Simulation summary

Within Stillinger-Weber (force field), Zn2SSe [P-4m2] (-1.5% [100] uniaxial strain) is found to have a lowest Γ-point phonon frequency excluding acoustic modes (imaginary reported as negative) of 137.5 cm-1.

Cs2S3 [Cmc21] (+5.4% shear strain between [010] and [001]) was studied in DFT (r2SCAN), where its computed Eg equals 1.7 eV.

A two-dimensional structure of moly disulfide (+1% uniaxial strain along the shortest lattice vector) was studied in RPBE, where its orientationally averaged effective hole mass (harmonic average) equals 2.504 mₑ, its total energy per atom referenced to zero strain equals 0.951 meV atom⁻¹ and its uniaxial stress as force per unit width (positive for tension) equals 1.132 N/m.

Within DFT (LDA), YSbTeSe [R3m] (cell parameters taken from YBiTeSe) is found to have a mean density of states in a window of roughly ±0.2 eV centred on EF of 0.491 states/eV per atom and a mean magnitude of the group velocity on the Fermi surface of 4.239 10⁵ m/s.

In3PAs2 [Imm2] was studied in DFT (r2SCAN), where its calculated density equals 5.279 g/cm^3 and its average nearest-neighbor distance equals 2.588 Å.

Within DFT-PBEsol, Li4NbO4 [I4/m] (uniaxially strained by +3% along [100], zero transverse strain) is found to have a total energy per atom referenced to zero strain of 2.931 meV atom⁻¹ and a uniaxial stress σ (positive in tension) of 3.502 GPa.

Within PET-MAD-S 1.6 (machine-learned potential), ilmenite-type MgSnO3 [R-3] is found to have a C44 of 79.51 GPa, a polycrystalline Poisson's ratio ν (Hill average) of 0.269, a longitudinal acoustic velocity (polycrystalline average) of 6.992 km/s, a polycrystalline transverse sound velocity of 3.933 km/s and a ΘD (elastic) of 580.6 K.

Within LAK, Zn4VN4 [P-43m] is found to have a net spin moment of 0.1 μ_B/atom.

A sheet of GaAsP2 (-0.75% uniaxial strain along a shortest lattice vector) was studied in DFT-PBEsol (remark: doubtful), where its ionization energy equals 5.3 eV.

alpha-zirconium monosilicide [Pnma] (under biaxial strain of +3% in the (001) plane) was studied in DFT-PBEsol, where its volume equals 18 Å³/atom. Experimentally, unstrained ZrSi (Pnma) has a volume of 17.41 Å³/atom (diffraction).

Within DFT (r2SCAN), Lu2GaAlO6 [R3] is found to have an orientationally averaged effective hole mass (harmonic average) of 2.246 mₑ, a G_Hill of 89.73 GPa, a Hill Young's modulus EH of 227.8 GPa, a C11 of 363.4 GPa and a C12 of 172.6 GPa.

MnFeNiO4 [Imma] was studied in DFT-PBE, where its mean density of states in a window of roughly ±0.4 eV centred on EF equals 0.329 states/eV per atom and its highest spin moment of any atom equals 3.166 μ_B.

Within DFT-PBE, Y2FeAl3 [R-3m] is found to have a mean density of states in a window of roughly ±0.2 eV centred on EF of 0.850 states/eV per atom, an electron spin polarization in an energy window around EF of -25.30 % and a highest spin moment of any atom of 2.211 μ_B.

TaNb2C3 [Immm] was studied in MACE-MPA-0 (machine-learned potential), where its G_Hill equals 193.4 GPa and its Hill Young's modulus EH equals 490.2 GPa.

manganese monoselenide [P6_3/mmc] was studied in RPBE (remark: not the ground state), where its net spin moment equals 2.0 μ_B/atom.

Within DFT-PBEsol, InGaSe3 [R32] is found to have a formation enthalpy of -0.4 eV per atom.

In8P5As3 [Pm] was studied in r2SCAN+rVV10, where its computed minimum direct band gap equals 0.475 eV.

Within DFT-PBE, Ni2AgSn [Fm-3m] is found to have a bulk elastic modulus of 134 GPa.

Within DFT-PBE, Ta4NbP5 [P-6m2] (remark: doubtful: it includes the strain energy of another functional's geometry) is found to have a formation enthalpy of -1.0 eV per atom.

MgCdZn2S4 [P3m1] (under biaxial strain of +0.5% in the (0001) plane) was studied in DFT-PBEsol, where its strain perpendicular to the (0001) plane equals -0.376 %.

Within PET-OMAD-S (machine-learned potential), GeSi3 [P2/m] (-1% uniaxial strain along [100]) is found to have a total energy per atom referenced to zero strain of 1.090 meV atom⁻¹ and a uniaxial stress σ (positive in tension) of -1.687 GPa.

InMnO3 [P6_3/mmc] (-2.4% equibiaxial strain in (0001), other strain components zero) was studied in PBE+U (remark: not the ground state), where its mean density of states in a window of roughly ±0.2 eV centred on EF equals 0.073 states/eV per atom, its electron spin polarization in an energy window around EF equals 100 %, its highest spin moment of any atom equals 3.432 μ_B, its total energy per atom referenced to zero strain equals 17.24 meV atom⁻¹ and its mean in-plane stress σ∥ (positive = tensile) equals -9.978 GPa. Experimentally, unstrained InMnO3 (hexagonal manganite, P63cm) has an ordered moment of 3.25 μB (for Mn, 1.5 K, neutron powder diffraction).

Within PET-OMat-S (machine-learned potential), Li4CoF7 [F-43m] (under biaxial strain of -0.75% in the (001) plane) is found to have a total energy per atom referenced to zero strain of 0.270 meV atom⁻¹ and a mean in-plane stress σ∥ (positive = tensile) of -0.470 GPa.

wolfram was studied in SCAN, where its volume equals 15 Å³/atom. Experiment gives W (Im-3m) a volume of 15.85 Å³/atom (diffraction).